Calculated properties

| formula | space group | theory | remark | result | measured |
|---|---|---|---|---|---|
| C10H8Er2N4O14S | C2/c | r²SCAN+rVV10 | 4f levels left out | energy above hull (E_hull) 98 meV per atom; mass per unit volume 3.09 g/cm³ | - |
| PbCN2 (lead cyanamide) | No. 62 | r²SCAN+rVV10 | - | Pb-site V_zz -24.7 ×10²¹ V/m²; EFG asymmetry (Pb) 0.08; C-site V_zz -3.81 ×10²¹ V/m²; EFG asymmetry (C) 0.01 | - |
| Sr2Sc2Bi2As | No. 139 | r²SCAN+rVV10 | - | plasma frequency 2.10 eV; root mean square (RMS) electron velocity on the Fermi surface 2.61 ×10⁵ m/s; product of resistivity and mean free path 33.6 ×10⁻¹⁶ Ω m²; ħω_p,min 0.96 eV; largest principal value of ω_p 2.49 eV; ρ_0λ along the best axis 24.5 ×10⁻¹⁶ Ω m² | - |
| Sr2MgAg4Al3 | No. 115 | r²SCAN | - | cell volume per atom 22.7 Å^3/atom | - |
| BaPd5P3 | No. 63 | r²SCAN | - | cell volume per atom 17.5 Å^3/atom | - |
| Ca3Ga2Si3 | No. 63 | r²SCAN | - | imaginary dielectric function ε_2 (interband only) at 3 eV 15; imaginary dielectric function ε_2 (interband only) at 5 eV 7.1 | - |
| Pt7ZnGe2Bi2 | I4/mmm | HSE06 | - | calculated energy gap 0.00 eV | - |
| orthorhombic CuGeO3 | Pmma | r²SCAN+U+rVV10 | - | calculated smallest direct gap 2.67 eV | CuGeO3 (dehydrated dioptase type, R-3): band gap 3.47 eV (powder, 300 K, UV-VIS reflectance) |
| TiNbV4 | F-43m | r²SCAN | - | E_form 0.02 eV per atom | - |
| C8H20BNaO4 | No. 18 | r²SCAN+rVV10 | - | energy above hull (E_hull) 108 meV per atom; cohesive energy E_c 4.27 eV per atom; mass per unit volume 1.14 g/cm³ | - |
| Pt2ZrGa | No. 194 | r²SCAN | - | mean atoms-in-molecules (AIM) charge on Pt -1.26 e; mean atoms-in-molecules (AIM) charge on Zr 1.91 e; mean atoms-in-molecules (AIM) charge on Ga 0.60 e | - |
| La3ZnAlS7 | No. 173 | r²SCAN | - | density of states effective mass for electrons 2.3 m_0; effective conduction band density of states (300 K) 9e+19 per cm³; energy difference between the first and second conduction bands 0.14 eV; hole effective mass m_h* 1.4 m_0; m_h* (DOS) 2.0 m_0; effective density of states in the valence band at 300 K 6.8e+19 per cm³ | - |